A neutral Ga-on-P antisite (site 1 of 6) in Ga7P6As (space group R3m) (42-atom cell, from the pure elements) was studied in r2SCAN+SOC (remark: doubtful: it includes the strain energy of another functional's geometry), where its defect formation energy equals 2.82 eV.

Mn2FePtNiPd7 (space group Cm) was studied in HSE06, where its net spin moment equals 1.28 μB/atom.

Within rev-vdW-DF2, Cd_Al (next to 6 Al, 3 Co, 2 Rh and 3 Ru) in RuRhCoAl₃ (space group P3m1, trigonal) (site fraction 1/18) is found to have a mean density of states in a window of roughly ±0.4 eV centred on EF of 0.364 states/eV per atom.

Within HSE06, Bi_Ga in SC16 GaAs (site fraction 1/16) (remark: doubtful: it includes the strain energy of another functional's geometry) is found to have a substitutional energy of 1.36 eV.

Within GGA-PBEsol, Zn_Rh[0] in CuZnRhO₄ (space group Imma, orthorhombic) (calculated in a cell of 28 atoms) is found to have a mean density of states in a window of roughly ±0.4 eV centred on EF of 0.662 states/eV per atom.

Within r2SCAN+D3(BJ), Pd4SeS7 (space group P3m1) is found to have an enthalpy of formation of -0.32 eV per atom.

Within rev-vdW-DF2, Pd₂Ga₂Al(10-10) surface (space group P-3m1, trigonal) (film thickness 11.0 Å) (remark: doubtful: it includes the strain energy of another functional's geometry) is found to have an E_surf of 1.55 J m⁻².

Within r²SCAN, Ag_Pd (13-fold site) in Pd₃Ge (space group I4/mcm, tetragonal) (site fraction 1/24) is found to have a mean density of states in a window of roughly ±0.4 eV centred on EF of 0.281 states/eV per atom.

The (010) surface of Pt5AgZn6 (space group Cmmm) (6.0 Å film) was studied in HSE06 (remark: doubtful: it includes the strain energy of another functional's geometry), where its E_surf equals 1.54 J m⁻².

Within BEEF-vdW, the (001) surface of Y4CTe2 (space group C2/m) (14.6 Å film) is found to have a WF of 3.08 eV.

Within optB88-vdW, ordered Hf₀.₅Ti₂.₅NbN₄ (space group I4/mmm, tetragonal) (remark: doubtful: it includes the strain energy of another functional's geometry) is found to have an enthalpy of formation of -1.76 eV per atom.

Within r2SCAN+D3(BJ), a neutral Li interstitial in Cd2SSe (space group Pm) (24-atom cell, from the pure elements) (remark: doubtful: it includes the strain energy of another functional's geometry) is found to have a defect formation energy of -0.37 eV.

Within r2SCAN+SOC, Al_Si in LaRh₆Si₃Sb (space group P-6m2, hexagonal) (site fraction 1/9) (remark: doubtful: it includes the strain energy of another functional's geometry) is found to have a substitutional energy of 0.15 eV.

Measurements on bulk HfO2 (monoclinic, P21/c) find a smallest direct gap of 5.61 eV (powder, 300 K, diffuse reflectance). Within r2SCAN+D3(BJ)-ATM, the (101) surface of HfO2 (space group P42/nmc) (11.7 Å film) is found to have a computed Eg (direct) of 4.936 eV.

TlNO₂(10-10) surface (space group P3₁21, trigonal) (film thickness 11.1 Å) was studied in LDA, where its EA equals 3.77 eV.

Within BLYP, BaCaIrZn6 (space group P3m1) (remark: doubtful: it includes the strain energy of another functional's geometry) is found to have a ΔH_mix relative to Ca₂IrZn₆ (P-3m1) and Ba₂IrZn₆ (P-3m1) of 50.82 meV/atom.